| Compound | Symmetry | System | Functional | Remark | Result | expt. |
|---|---|---|---|---|---|---|
| SnSi3 | P21/m | on the lattice of GeSi3 | GGA-PBEsol | - | mean nearest-neighbour (NN) spacing 2.335 Å; average distance from the Sn site to its 4 nearest neighbors 2.559 Å | - |
| barium aluminum tantalate | Fm-3m | - | r²SCAN | doubtful | mh* (harmonic average over directions) 1.228 m_e | - |
| intermetallic LiAg7 | Fm-3m | - | MACE-MPA-0 (machine-learned potential) | - | wavenumber of the lowest-lying optical phonon at the Brillouin zone centre (negative if imaginary) 56.22 cm^-1 | - |
| Pb2HfTiO6 (lead hafnium titanium oxide) | Pmm2 | - | GGA-PBE | doubtful | average electron effective mass 1.07 m_e | - |
| hcp copper | - | - | GFN1-xTB (tight binding) | - | volume per atom 14 Å^3/atom | Cu (Fm-3m): volume 11.83 Å³/atom (diffraction) |
| ScIn2GaO6 (scandium indium gallium oxide) | R3 | -3.6% biaxial strain parallel to (0001) | LDA | - | volume per atom 11 Å^3/atom | - |
| hcp ruthenium | P63/mmc | at 6 GPa | GGA-PBEsol | - | electronic DOS in a window of about ±0.2 eV centered on the Fermi energy 0.772 states/eV per atom; ⟨vF⟩ 6.730 10⁵ m/s; Tm 2926 K | Ru (cph, P63/mmc) at ambient pressure: melting point 2310 °C, or 2583 K |
| Ta3NbAs3P | C2 | - | HSE | doubtful: the step to a band edge, which was taken from another method's bands, may not hold here | computed bandgap 0.3 eV | - |
| Ca3SiSe | P3m1 | - | WC | - | volume per atom 28 Å^3/atom | - |
| Cu2SSe | P-6m2 | at 4 GPa | r²SCAN | - | electronic DOS in a window of about ±0.2 eV centered on the Fermi energy 0.681 states/eV per atom; ⟨vF⟩ 4.443 10⁵ m/s | - |
| SrAl2HfO6 (strontium aluminum hafnium oxide) | P4/mmm | - | PBE+U | - | average electron effective mass 0.56 m_e | - |
| HfTa2Nb2N5 (hafnium tantalum niobium nitride) | I4mm | +0.75% biaxial strain parallel to (001) | GGA-PBEsol | - | unit-cell parameter a 3.120 Å; c lattice constant 22.24 Å; density 12.21 g/cm3; mean nearest-neighbour (NN) spacing 2.185 Å; largest N–ligand distance in the first coordination shell 2.356 Å; strain perpendicular to the (001) plane -0.361 % | - |
| GeSn2N4 | P21/m | -1% axial strain in the [001] direction | AM05 | - | average electron effective mass 0.11 m_e | - |
| Ga3AlN4 | Amm2 | +2% uniaxial strain along [010], other dimensions held | GGA-PBEsol | - | computed bandgap 2.0 eV | Ga3AlN4 (alloy, P63mc): band gap 3.95 eV (film, 106 nm, 300 K, spectroscopic ellipsometry) |
| Mg3ZnO4 (magnesium zinc oxide) | P3m1 | +3% biaxial strain parallel to (11-20) | PET-OMAD-S (machine-learned potential) | - | strain energy 11.69 meV atom⁻¹; avg. in-plane stress (+ = tension) 5.475 GPa | - |
| Ga3Al3NAs5 | Pm | +2.4% axial strain in the [001] direction | GGA-PBEsol | - | electronic DOS in a window of about ±0.4 eV centered on the Fermi energy 0.039 states/eV per atom; strain energy 4.253 meV atom⁻¹; uniaxial stress (+ tensile, − compressive) 2.760 GPa | - |
| natroxalate (NaCO2) | - | uniaxially strained by +1% along [010], zero transverse strain | GLLB-SC | doubtful: the differences between the cells may be largely numerical noise or rounding | average electron effective mass 4.13 m_e | - |
| Sr2ZrRuO6 (strontium zirconium ruthenium oxide) | P4/mmm | - | MACE-MPA-0 (machine-learned potential) | without LO-TO splitting | highest phonon wavenumber at q = 0 (without LO–TO splitting) 713 cm^-1 | - |
| Mg3Cd2Zn3O8 | P3m1 | +3% uniaxial strain along [1-100], other dimensions held | PBE+D3 | - | computed minimum vertical band gap 0.696 eV | - |
| ZrTiVN3 (zirconium titanium vanadium nitride) | P-3m1 | ordered, space group P-3m1, 0% unlike pairs | rev-vdW-DF2 | doubtful: it includes the strain energy of another functional's geometry | formation enthalpy -1.7 eV/atom | - |
| B2NP | Cm | +2.4% axial strain in the [001] direction | PBE+D3(BJ) | - | strain energy 6.853 meV atom⁻¹; uniaxial stress (+ tensile, − compressive) 9.858 GPa | - |
| W3MoSe4Te4 | Pmm2 | +3% biaxial strain parallel to (010) | PBE+D3(BJ) | - | largest Mo–ligand distance in the first coordination shell 2.739 Å; strain perpendicular to the (010) plane -1.383 % | - |
| intermetallic RuCoNi | I4mm | - | LDA | - | D(EF) 1.480 states/eV per atom; ⟨vF⟩ 2.942 10⁵ m/s; spin polarization ratio near the Fermi energy -4.68 %; highest spin moment of any atom 0.849 μB | - |
| HfZr2TiO8 (hafnium zirconium titanium oxide) | Cm | uniaxially strained by -3.6% along [100], zero transverse strain | SevenNet-0 (machine-learned potential) | - | strain energy 11.37 meV atom⁻¹; uniaxial stress (+ tensile, − compressive) -7.209 GPa | - |